r²SCAN gives NbV5C4 (P4/m) a volume of 10 Å³/atom. GGA-PBEsol predicts that CdNi4Hf (F-43m, No. 216) has a density of states within about 0.2 eV of the Fermi level of 0.705 states/eV per atom, a shear modulus (Hill average) of 85.86 GPa, a Young's modulus (Hill average) of 223.8 GPa, an elastic constant C11 of 281.9 GPa, an elastic constant C12 of 143.6 GPa and an elastic constant C44 of 99.19 GPa. r²SCAN+D3(BJ) gives C10H2Br2O2S2 (C2/c, No. 15) a lattice constant a of 21.65 Å, a lattice constant b of 5.648 Å, a lattice constant c of 17.67 Å, a density of 2.402 g/cm³, a mean distance to the nearest neighbour of 1.370 Å and a β of the conventional cell of 104.6 °. Measurements on it find a = 21.681, b = 5.678, c = 17.768 Å (single crystal, 100 K, single-crystal X-ray diffraction, on the paper's own axes). GGA-PBEsol predicts that Sr6AgPt (P-3) has a formation energy of -0.3 eV/atom. PET-MAD-S 1.6 (machine-learned potential) gives Au5Li4 (I4/mmm) (remark: without LO-TO splitting) a highest zone-center phonon frequency of 373 cm-1. r²SCAN predicts that Cd2GeS4 (I-42m, No. 121) has a density of 3.970 g/cm³, a mean distance to the nearest neighbour of 2.314 Å, a lattice constant a of 5.986 Å, a lattice constant c of 9.938 Å and a mean distance from the S site to its 3 nearest neighbours of 2.439 Å. LDA gives Al4NiCoRu2 (P4mm, No. 99) a density of states within about 0.2 eV of the Fermi level of 0.555 states/eV per atom. GGA-PBEsol gives Co3P (I-4, No. 82) a density of 8.352 g/cm³, a mean distance to the nearest neighbour of 2.192 Å, a lattice constant a of 8.761 Å, a lattice constant c of 4.305 Å and a mean distance from the Co site to its first shell of neighbours of 2.504 Å. MACE-MPA-0 (machine-learned potential) gives BiCdBaNa (F-43m, No. 216) a formation energy of -0.5 eV/atom. SOGGA11 gives 2H-AlAgO2 ([0001]–[11-20] shear strain: +4.5%) an energy relative to the unstrained cell of 0.731 meV/atom and a shear stress of 0.457 GPa. optB88-vdW predicts that MoTe2 (C2/m, No. 12) has a calculated band gap of 0.0 eV. Measurements on MoTe2 (2H, P63/mmc) find a band gap of 0.88 eV (300 K, infrared measurement at ambient conditions). GGA-PBEsol gives MgNa4Si2Se6 (C2, No. 5) ([100] axis strained uniaxially by -3%) (remark: doubtful) a hole mass (harmonic mean over directions) of 1.186 m_e. HSE06 gives AgPd4La (F-43m, No. 216) a lowest optical phonon at the zone centre (negative if imaginary) of 56.09 cm⁻¹. r²SCAN+SOC gives Pt6GaGe (I-42m) a density of states within about 0.2 eV of the Fermi level of 0.545 states/eV per atom. r²SCAN gives GaHgZnV (Pmma, No. 51) a density of states within about 0.4 eV of the Fermi level of 0.426 states/eV per atom and an energy relative to the Pmmm order of 7.964 meV/atom. HSE06 predicts that MgAuY2 (Fm-3m, No. 225) ((111) in-plane biaxial strain of -1%) has a calculated band gap of 0.0 eV. GFN1-xTB (tight binding) gives C (R-3m, No. 166) ([1-100]–[11-20] shear strain: +2.4%) a calculated band gap of 0.0 eV. When unstrained C (phase not stated) is measured, the band gap is 5.47 eV (indirect). HISS gives CdMgGe (F-43m, No. 216) (+2.25% strain along [111], no Poisson relaxation) (remark: doubtful: the gap is so narrow that the bands may be crossed or inverted) a calculated smallest direct gap of 0.605 eV. r²SCANh predicts that ZrSrN2 (I-42d, No. 122) has a calculated band gap of 3.3 eV. r²SCAN gives ZnMgC (F-43m, No. 216) a median energy of the optical transitions of 4.918 eV. r²SCAN+rVV10 gives In2Cu2NiAuTi2 (P-4m2, No. 115) a formation energy of -0.3 eV/atom. GGA-PBEsol gives Ga3In2As2Sb3 (Imm2, No. 44) a formation energy of -0.1 eV/atom. LDA predicts that ZnCd2PbSe4 (Pm, No. 6) (Pm configuration, 46% heteroatomic pairs) (remark: doubtful: it includes the strain energy of another functional's geometry) has an energy relative to the Pm order with 62% unlike pairs of -10.42 meV/atom. HSE06+D3 gives Zr2Hf2S7Se (P3m1, No. 156) ([0001] axis strained uniaxially by +2%) a lattice constant a of 3.651 Å, a lattice constant c of 24.72 Å, a density of 4.904 g/cm³, a mean distance to the nearest neighbour of 2.555 Å, a shortest distance from Zr to its first shell of neighbours of 2.541 Å and a longest distance from Zr to its first shell of neighbours of 2.672 Å. PBEsol+DMFT gives NiMn3Y2Si4 (P-4m2, No. 115) a largest lasting moment of a d shell in the paramagnet of 2.160 μB and a largest instantaneous moment of a d shell of 2.708 μB. MACE-MPA-0 (machine-learned potential) predicts that NbBi3O7 (C2221, No. 20) has a lowest optical phonon at the zone centre (negative if imaginary) of -97.18 cm⁻¹. MACE-MPA-0 (machine-learned potential) predicts that Ba2ScRuO6 (Fm-3m) (remark: not the ground state) has a formation energy of -2.6 eV/atom. PBEsol+DMFT gives Pd2FeMn (I4/mmm, No. 139) (lattice parameters set to TiFePd2 values) a largest lasting moment of a d shell in the paramagnet of 3.913 μB and a largest instantaneous moment of a d shell of 4.008 μB. r²SCAN predicts that Pd2Co4Fe2Mn (P3m1, No. 156) (remark: doubtful: it includes the strain energy of another functional's geometry) has a formation energy of 0.1 eV/atom. GGA-PBEsol gives Sr2CaSe3 (Cmcm) a volume of 29 Å³/atom. GGA-PBEsol gives Eu2STe (P4/mmm, No. 123) ([100] axis strained uniaxially by +2%) a volume of 28 Å³/atom. r²SCAN+D3(BJ) predicts that BiSb3Se3 (R-3m) (on the lattice of BiSb3Te3) has a density of states within about 0.4 eV of the Fermi level of 0.119 states/eV per atom.